First-principles data

crystal; space group; system; functional; remark; result; observed
trigonal Cd1 Se2 Zn1; P3m1, trigonal; -; Stillinger-Weber (force field); -; bulk modulus 60 GPa; -
Bi4 S1 Se2 Te3; -; ultrathin sheet; revPBE+D3(BJ); doubtful; electron affinity 4.48 eV; -
orthorhombic Cd1 Pd1 Si1; Fmmm, orthorhombic; -; GGA-PBEsol; -; "lattice constant a 5.468 Å; lattice constant b 7.932 Å; lattice constant c 9.219 Å; density 8.204 g/cm³; mean distance to the nearest neighbour 2.643 Å; shortest distance from Pd to its first shell of neighbours 2.595 Å"; -
orthorhombic Al1 O4 Ta1; Cmc21, orthorhombic; under biaxial strain of +1.5% in the (001) plane; GGA-PBEsol; -; "lattice constant a 3.673 Å; lattice constant b 16.17 Å; lattice constant c 4.850 Å; density 6.269 g/cm³; mean distance to the nearest neighbour 1.845 Å; shortest distance from Ta to its first shell of neighbours 1.819 Å"; unstrained Al1 O4 Ta1 (alumotantite, Pbcn): density 7.47 g/cm³
B1 ZrN; -; ε = +2% along [110], all other strain components zero; GGA-PBE; -; "density of states within about 0.2 eV of the Fermi level 0.333 states/eV per atom; mean Fermi velocity 10.06 10⁵ m/s"; -
rhombohedral Al1 In1 O6 Sc2; R3, rhombohedral; -; GGA-PBEsol; doubtful; hole mass (harmonic mean over directions) 1.764 m_e; -
Li; Fm-3m; -; r²SCAN; -; "elastic constant C44 10.61 GPa; Poisson's ratio (Hill average) 0.322"; Li (bcc, Im-3m): Poisson's ratio 0.36 (298 K)
rhombohedral Ge1 Si3; R3m, rhombohedral; under an applied pressure of 1 GPa; GGA-PBE; -; lowest optical phonon at the zone centre (negative if imaginary) 92.47 cm⁻¹; -
trigonal Mo2 W1; P-3m1, trigonal; under biaxial strain of -0.5% in the (0001) plane; EAM (force field); -; lowest optical phonon at the zone centre (negative if imaginary) 160.3 cm⁻¹; -
trigonal Ga2 N3 Sc1; P3m1, trigonal; -; DFT-LDA; -; "shear modulus (Hill average) 73.53 GPa; Young's modulus (Hill average) 194.2 GPa; elastic constant C11 302.1 GPa; elastic constant C12 123.1 GPa; elastic constant C13 116.3 GPa"; -
tetragonal Hf1 O6 Sn1 Sr2; I4/m, tetragonal; -; HSE; -; calculated band gap 5.89 eV; -
tetragonal Co1 Cu1 Ni2; I-4m2, tetragonal; -; EAM (force field); -; volume 11.2 Å³/atom; -
rhombohedral Al1 In1 N5 Sc3; R3m, rhombohedral; -; PET-OMat-S (machine-learned potential); -; lowest optical phonon at the zone centre (negative if imaginary) 94.87 cm⁻¹; -
Rb5AgTe3; P-62m; at 1 GPa; r²SCAN; -; change in volume -9.243 %; -
tetragonal As2 Fe2 K1; I4/mmm, tetragonal; -3% uniaxial strain parallel to [110]; MACE-MPA-0 (machine-learned potential); -; "energy relative to the unstrained cell 5.496 meV/atom; uniaxial stress, positive in tension -2.962 GPa"; -
NbFeSb; F-43m; +3% uniaxial strain along [001]; WC; -; calculated smallest direct gap 1.104 eV; -
L12 FeNi3; Pm-3m; -; EAM (force field); -; lowest optical phonon at the zone centre (negative if imaginary) 209.2 cm⁻¹; -
Ca1 H1 I1; -; ultrathin sheet; GGA-PBE; -; electron affinity 2.99 eV; -
rhombohedral As3 Mg6 P1; R-3m, rhombohedral; -; PET-MAD-S 1.6 (machine-learned potential); -; volume 22.9 Å³/atom; -
orthorhombic Nb1 O8 Sc2 Ta1; Pnc2, orthorhombic; -; GGA-PBEsol; -; "density 5.942 g/cm³; mean distance to the nearest neighbour 1.965 Å; lattice constant a 5.011 Å; lattice constant b 4.518 Å; lattice constant c 12.14 Å; mean distance from the Sc site to its 6 nearest neighbours 2.090 Å"; -
Ni3Sn2Bi2; Cm; -2% biaxial strain in the (010) plane; MACE-MPA-0 (machine-learned potential); -; "energy relative to the unstrained cell 5.824 meV/atom; mean in-plane stress, positive in tension -2.475 GPa"; -
gamma′-Ni3Al; Pm-3m, cubic; +2.4% uniaxial strain parallel to [001]; MACE-MPA-0 (machine-learned potential); -; volume 11.4 Å³/atom; -
tetragonal Br1 Cs3 I2; I4/mmm, tetragonal; -; GGA-PBEsol; -; formation energy -1.76 eV/atom; -
monoclinic Al6 O12 Sr1 Zr1; C2, monoclinic; under biaxial strain of -3% in the (100) plane; rigid-ion Morse (force field); -; volume 10.9 Å³/atom; -
hexagonal Mo1 O4 W1; P-6m2, hexagonal; under biaxial strain of -3% in the (0001) plane; PBE+D3(BJ); -; "lattice constant a 2.738 Å; lattice constant c 10.10 Å; density 8.702 g/cm³; mean distance to the nearest neighbour 2.020 Å; shortest distance from Mo to its first shell of neighbours 2.013 Å; longest distance from Mo to its first shell of neighbours 2.013 Å"; -
Mn9Co3O16; P-4m2; -; PBE+U; -; largest spin moment on one atom 4.540 μB; -
rhombohedral Ga2 N7 Y5; R3m, rhombohedral; -; DFT-LDA; doubtful: it includes the strain energy of another functional's geometry; formation energy -1.39 eV/atom; -
rhombohedral Au7 Rb4 Sn2; R-3m, rhombohedral; -; r²SCAN; -; density of states within about 0.4 eV of the Fermi level 0.247 states/eV per atom; -
A15 Mo3Ga; Pm-3n; -; GGA-PBEsol; -; volume 14.8 Å³/atom; volume 15.11 Å³/atom (300 K, diffraction)
trigonal Ni1 Pd1; P-3m1, trigonal; -; EAM (force field); -; volume 13.2 Å³/atom; -
zincblende InP; -; -2% uniaxial strain parallel to [110]; PET-OMat-S (machine-learned potential); -; volume 26.2 Å³/atom; unstrained InP (F-43m): volume 25.03 Å³/atom (diffraction)
trigonal S2 Ti1; P-3m1, trigonal; ε = +2.4% along [1-100], all other strain components zero; PBE+D3(BJ); -; lowest optical phonon at the zone centre (negative if imaginary) 149.1 cm⁻¹; -